DFT results

| crystal | space group | case | functional | remark | result | measured |
|---|---|---|---|---|---|---|
| EuZn2Ge2 | P4/nmm, No. 129 | - | PBEsol | - | a 4.259 Å; lattice constant c 10.41 Å; volumetric mass density 7.528 g/cc; mean distance to the closest neighbouring atom 2.629 Å; d_min(Eu–first shell) 3.238 Å; largest Eu–ligand distance in the first coordination shell 3.364 Å | a = 4.309, c = 10.793 Å (single crystal, single-crystal X-ray diffraction) |
| gallium telluride (GaTe) | P63/mmc, No. 194 | fixed GaSe cell | PBE+D3(BJ) | without LO-TO splitting | highest optical phonon frequency at Γ 329 cm⁻¹ | unstrained GaTe (monoclinic layered, C2/m): highest zone-centre phonon = 283 cm⁻¹ (single crystal, 300 K, micro-Raman) |
| fcc iron | Fm-3m, No. 225 | - | PBE | not the ground state | volumetric mass density 8.804 g/cc; mean distance to the closest neighbouring atom 2.460 Å; a 3.480 Å; Fe-site bond length averaged over the 12 nearest neighbours 2.460 Å | density = 7.65 g/cm³ (γ, fcc, high-temperature phase), a = 3.647 Å (γ (fcc), phase stable 912-1394 C) |
| ordered In0.5Ga0.5N | P3m1, No. 156 | P = 6 GPa | PBE | - | mean atomic volume 13.3 Å³/atom | - |
| Th3Al2 | P4/mbm, No. 127 | - | r²SCAN+SOC | - | mean atomic volume 27.5 Å³/atom | - |
| Ta2NbTiSi4 | Pmm2, No. 25 | - | r2SCAN | - | DOS near E_F (about ±0.2 eV) 0.411 states/eV per atom | - |
| ordered W0.75Mo0.25O3 | Pmm2, No. 25 | under biaxial strain of -2.4% in the (001) plane | PBE | - | largest W–ligand distance in the first coordination shell 1.887 Å; (001) out-of-plane strain 4.058 % | - |
| PbSrHfNbO6 | F-43m | -0.5% biaxial strain in the (001) plane | PBEsol | - | volumetric mass density 8.246 g/cc; mean distance to the closest neighbouring atom 2.177 Å; d_min(Hf–first shell) 2.049 Å; largest Hf–ligand distance in the first coordination shell 2.065 Å; (001) out-of-plane strain 0.272 % | - |
| CaCNBi | R3m, No. 160 | - | RPBE+SOC | doubtful: it relaxed to a cell whose proportions differ from the given one's by over 8% | mean atomic volume 33.2 Å³/atom | - |
| ordered Cs0.5Rb0.5 | P4/mmm, No. 123 | - | optB86b-vdW | - | DOS near E_F (about ±0.2 eV) 1.019 states/eV per atom; mean magnitude of the group velocity on the Fermi surface 4.535 10⁵ m/s | - |
| Cd3S2Te | P3m1, No. 156 | (0001) in-plane biaxial strain of -3%, no out-of-plane cell relaxation | HSE06 | - | computed E_g (direct) 0.516 eV | - |
| ordered Hf0.5Zr0.5O2 | Cmmm, No. 65 | - | revTPSS | doubtful: it includes the strain energy of another functional's geometry | formation energy -3.45 eV per atom | - |